Calculated properties

[PBE+U] RbCrOF3 (space group Pbam, no. 55): maximum site-projected spin moment = 2.170 μB
[LDA+SOC] WIr (space group Pm-3m, no. 221): computed Eg = 0.00 eV
[HSE06@PBE] ZrSiO4 (space group R-3m, no. 166): computed Eg = 5.50 eV [expt.: ZrSiO4 (amorphous): band gap 6.0 eV]
[DFT-PBE] TiNbN2 (space group I41/amd, no. 141) (remark: doubtful: it includes the strain energy of another functional's geometry): total-energy difference E − E_C2/m = -0.35 meV/atom
[DFT-r2SCAN] ScYSi2O7 (space group C2, no. 5): me* = 1.92 mₑ
[revTPSS] HfSn2SiO8 (space group Cmmm), +1.5% biaxial strain in the (001) plane: V/N = 11.5 A^3/atom
[Stillinger-Weber (force field)] CdHgSeTe (space group P3m1): V/N = 30.7 A^3/atom
[DFT-PBE] WTiO4 (space group Cmmm): maximum first-shell W–neighbour separation r_max = 2.035 Å
[DFT-PBEsol] Sb3N5 (space group Cmcm, no. 63): calculated density = 6.573 g/cm^3, average nearest-neighbour interatomic distance = 2.058 Å, cell length a = 4.013 Å, lattice constant b = 10.57 Å, unit-cell edge length c = 10.37 Å, average distance from the Sb site to its 6 nearest neighbors = 2.130 Å
[DFT-PBEsol] Sr5Cr5Si6 (space group Cm, no. 8): mean distance between the Cr site and its first-shell neighbors = 2.465 Å
[GFN1-xTB (tight binding)] SiSn (space group Pmma, no. 51), -3% uniaxial strain along [010]: strain-induced change in total energy = 4.779 meV/atom, stress along the uniaxial loading direction (positive for tension) = -1.871 GPa
[DFT-PBEsol] cubic perovskite KNbO3: E_f = -2.64 eV per atom [expt.: KNbO3 (orthorhombic perovskite, Amm2): formation enthalpy -2.769 eV/atom (powder, 298 K, oxide melt solution calorimetry with thermochemical cycle)]
[DFT-PBEsol] GaBO2S (space group Ima2, no. 46): cell length a = 4.783 Å, lattice constant b = 9.012 Å, unit-cell edge length c = 6.191 Å, calculated density = 3.599 g/cm^3, average nearest-neighbour interatomic distance = 1.668 Å, d_min(B–first shell) = 1.367 Å
[PET-OMAD-S (machine-learned potential)] TiSiC2 (space group P63mc, no. 186), -2% biaxial strain in the (0001) plane (remark: without LO-TO splitting): maximum zone-center phonon frequency (no LO-TO splitting) = 811 cm⁻¹
[DFT-PBEsol] FeNiB2 (space group Pmn21, no. 31): cell length a = 3.071 Å, lattice constant b = 5.096 Å, unit-cell edge length c = 3.931 Å, calculated density = 7.351 g/cm^3, average nearest-neighbour interatomic distance = 1.959 Å, d_min(Ni–first shell) = 2.108 Å
[DFT-PBEsol] δ-CsPbI3 (space group Pnma), +3.6% shear strain between [001] and [010]: strain-induced change in total energy = 1.241 meV/atom, σ_shear = 0.251 GPa